Simulation summary

DFT-PBE predicts that the (11-20) surface of KTiS2 (R-3m) (3.7 Å film) has a calculated bandgap energy of 0.3 eV.
WC gives a sheet of Ge4SeS3 a calculated bandgap energy of 1.1 eV.
HSE06@PBE gives plumbous bromide (P4_2/mnm, #136) (remark: doubtful: the step to a band edge, which was taken from another method's bands, may not hold here) a calculated bandgap energy of 3.2 eV. In experiments on PbBr2 (Pnma), the optical gap is 3.97 eV (8 K, polarized reflectance).
PBE0@PBE gives a sheet of 2H-WS2 (P63/mmc) (1 layer) a calculated bandgap energy of 3.1 eV. In experiments on WS2 (P63/mmc), the optical gap is 2.1 eV (monolayer).